Benchmark for CaBr2·6H2O (P321)

### Volume
| source | value | notes |
|---|---|---|
| r2SCAN+rVV10 | 10.44 Å³/atom | calculated |
| vdW-DF-cx | 10.18 Å³/atom | calculated |
| MACE-MPA-0 (machine-learned potential) | 11.35 Å³/atom | calculated |
| DFT (PBEsol) | 10.35 Å³/atom | calculated |
| SevenNet-l3i5 (machine-learned potential) | 11.22 Å³/atom | calculated |
| LAK | 10.57 Å³/atom | calculated |
| r2SCAN+D3 | 10.49 Å³/atom | calculated |
| experiment | 11.04 Å³/atom | diffraction |

### Formation energy
| source | value | notes |
|---|---|---|
| r2SCAN+rVV10 | -1.276 eV/atom | calculated |
| r2SCAN+D3 | -1.273 eV/atom | calculated |
| DFT (PBEsol) | -1.28 eV/atom | calculated |
| SevenNet-l3i5 (machine-learned potential) | -1.186 eV/atom | calculated |
| experiment | -2503 kJ/mol for CaBr2(H2O)6, or -1.235 eV/atom | formation enthalpy, trigonal |
| experiment | -597.2 kcal/mol for CaBr2(H2O)6, or -1.233 eV/atom | formation enthalpy, 298 K |

### Lattice constant a
| source | value | notes |
|---|---|---|
| DFT (PBEsol) | 8.002 Å | calculated |
| experiment | 8.164 Å | single crystal, X-ray diffraction |

### Density
| source | value | notes |
|---|---|---|
| r2SCAN+D3 | 2.32 g/cm³ | calculated |
| DFT (PBEsol) | 2.333 g/cm³ | calculated |
| r2SCAN+rVV10 | 2.33 g/cm³ | calculated |
| experiment | 2.295 g/cm³ | hexagonal, 298 K |

### Lattice constant c
| source | value | notes |
|---|---|---|
| DFT (PBEsol) | 3.921 Å | calculated |
| experiment | 4.016 Å | diffraction |
| experiment | 3.98 Å | J1_3 type |